Simulation summary

- Co9 Ni1 (R-3m, No. 166): r²SCAN ΔEf 0.01 eV/atom
- Al4 Nb1 Sc1 (F-43m, No. 216), compare: mixture: BEEF-vdW against the same mixture BEEF-vdW decomposition energy ΔEd (compound minus competing-phase mixture) 29 meV per atom
- Na2 O6 Tc1 U1 (P2_1/c, No. 14): r²SCAN theoretical density 6.37 g cm⁻³, E_hull (compound itself excluded from the hull) 3 meV per atom, cohesive energy (E_coh) 5.56 eV/atom
- As1 Ru1 V1 (Pnma, No. 62), double counting: fixed, kelvin: 600: PBEsol+DMFT at 600 K with a fixed double counting, paramagnetic PM-state E_gap (DMFT) 0.0 eV, DFT+DMFT mass enhancement factor 2.3, linear specific-heat coefficient γ (DMFT, per f.u.) 19.6 mJ/(mol K²), max. long-lived local moment mz (DMFT, PM phase) 1.2 μB, maximum root-mean-square z component of the instantaneous local moment in DMFT 2.22 μB
- Bi1 Na3 O4 (C2/c, No. 15): GGA-PBE E_hull (compound itself excluded from the hull) 9 meV per atom, cohesive energy (E_coh) 3.64 eV/atom
- Fe1 Ge1 Mn1 (P4/nmm, No. 129): GGA-PBE mean atomic volume 13.3 A^3/atom
- Au4 Mn1 (P-3m1, No. 164): r²SCAN ΔEf -0.08 eV/atom
- Mg3TeSe2 (R3m), compare: mixture: RPBE against the same mixture energy above the competing-phase mixture (RPBE) -14 meV per atom
- F4 Hg1 O1 Ta1 (C2, No. 5): r2SCAN+rVV10 ΔEf -2.84 eV/atom
- Br2 Cl1 Hf1 (Amm2, No. 38): HSEsol computed band gap 0.87 eV
- O4 Ti1 W1 (I4_1md, No. 109): r2SCAN+U computed lowest direct bandgap 0.69 eV
- Na2 Se3 Zr1 (P6_3/mcm, No. 193): GGA-PBE ΔEf -1.27 eV/atom
- CoO2 (cobalt dioxide) (Pnnm, No. 58): r²SCAN mean atomic volume 8.4 A^3/atom [experimental value: CoO2 (Cm): volume = 10.12 Å³/atom (diffraction)]
- F8 Pt1 Rh1 (C2, No. 5): r²SCAN ΔEf -1.54 eV/atom
- Ga1 Li1 Ni1 Zn1 (F-43m, No. 216): r²SCAN net magnetization 0.00 Bohr magnetons per atom
- VS (vanadium monosulfide) (P-6m2, No. 187): GGA-PBE shear elastic modulus 119.1 GPa, modulus of elasticity 289 GPa
- Br1 Cl1 N2 Ti2 (Pmmn, No. 59): r2SCAN+D3 theoretical density 3.81 g cm⁻³, E_hull (compound itself excluded from the hull) 3 meV per atom
- Ba3GeCl2 (Pnma): HSEsol mean atomic volume 36.0 A^3/atom
- Li2CaSn (Fm-3m): r²SCAN theoretical density 3.46 g cm⁻³, E_hull (compound itself excluded from the hull) -43 meV per atom, cohesive energy (E_coh) 2.70 eV/atom, total density of states (TDOS) at EF 0.02 per eV per atom
- LaCoAl3 (I4mm): r²SCAN shear elastic modulus 49 GPa, modulus of elasticity 123 GPa
- Fe1 H1 O4 Pt1 (P2_1, No. 4): r2SCAN+U net magnetization 0.00 Bohr magnetons per atom
- Ba2 I2 O1 (Ibam, No. 72): r²SCAN theoretical density 4.95 g cm⁻³, E_hull (compound itself excluded from the hull) -40 meV per atom, cohesive energy (E_coh) 4.37 eV/atom
- Ir1 S1 Sb1 (Pca2_1, No. 29): r²SCAN bulk modulus K 153 GPa
- B1 N4 P1 Zn2 (I-4, No. 82): HSE computed band gap 4.47 eV
- K2TlSb (P63/mmc): r²SCAN mean atomic volume 38.5 A^3/atom
- Be5 H11 Li1 (P2_1/c, No. 14): r²SCAN mean atomic volume 8.0 A^3/atom
- SrMnSi2O6 (C2): r2SCAN+U theoretical density 3.83 g cm⁻³, E_hull (compound itself excluded from the hull) 81 meV per atom
- Mo1 S6 Sn1 Ta2 (P6_322, No. 182): r²SCAN mean atomic volume 20.7 A^3/atom
- NaTaO3 (sodium tantalum oxide) (Im-3, No. 204): PET-MAD, harmonic (on a structure that the potential relaxed and DFT didn't) wavenumber of the lowest-lying q = 0 optical phonon computed with an ML potential (negative for an unstable mode) 31 cm-1, ω_max(Γ) (MLIP, no LO-TO splitting) 881 cm-1, lowest cell-doubling zone-boundary phonon frequency (MLIP, imaginary modes shown as negative) 41 cm-1, most negative phonon frequency (MLIP, 0 if no imaginary modes) 0 cm-1, highest phonon frequency from a machine-learned interatomic potential 911 cm-1, mean phonon frequency ⟨ω⟩ (MLIP) 309 cm-1
- SrRu4Rh2As4 (Amm2): GGA-PBE shear elastic modulus 84 GPa, modulus of elasticity 218 GPa
- Ba4 Fe3 O7 (Immm, No. 71): r2SCAN+U computed band gap 0.79 eV
- Ca2 Co1 Fe1 O6 (R-3, No. 148): r2SCAN+U ΔEf -2.04 eV/atom